Simulation summary

Experiment gives Au3Tm (Pmmn) a volume of 18.83 Å³/atom (diffraction). Calculations on Au3Tm [I4/mmm] with r²SCAN yield a V/N of 19 Å3/atom.

With r²SCAN, we obtain for MgBeF4 [I41/a] a V/N of 9 Å3/atom.

Measurements on LiH3O2 (C2/m) find a volume of 7.59 Å³/atom (diffraction). With r2SCAN+rVV10, we obtain for LiOH·H2O [Ama2] a V/N of 7 Å3/atom.

With GGA-PBEsol, we obtain for Ti13C12Bi [P3m1] a V/N of 11 Å3/atom.

Calculations on Zn3Si5N8 [P1] with r²SCAN yield a V/N of 10 Å3/atom.

With r2SCAN+D4, we obtain for TiAsTe4 [Cm] a V/N of 28 Å3/atom.

With r²SCAN, we obtain for NiSmGe [Pnma] a V/N of 18 Å3/atom.

With r2SCAN+rVV10, we obtain for PtBa2Si2O7 [P-42_1m] a V/N of 16 Å3/atom.

With r²SCAN, we obtain for La2Sr29O32 [I4/mmm] a V/N of 17 Å3/atom.

Calculations on Al17O21N3 [P1] with r²SCAN yield a V/N of 9 Å3/atom.

With r²SCAN, we obtain for Ba3(O2)4 [Fmmm] a V/N of 17 Å3/atom.

With r²SCAN, we obtain for Bi3K4SbO12 [P-1] a V/N of 17 Å3/atom.

In the lab, GaF3 (R-3c) shows a volume of 11.77 Å³/atom (293 K, diffraction). With r2SCAN+D4, we obtain for gallium trifluoride (GaF3) [P6_3/mmc] a V/N of 15 Å3/atom.

Calculations on potassium cyanide (KCN) [Pmmn] with r²SCAN yield a V/N of 23 Å3/atom.

Calculations on ordered Na0.5Li0.5La2CoO6 [P-1] with r²SCAN yield a V/N of 12 Å3/atom.

As measured, SrLiAs (Pnma) has a volume of 23.13 Å³/atom (295 K, diffraction). With r²SCAN, we obtain for SrLiAs [P-6m2] a V/N of 24 Å3/atom.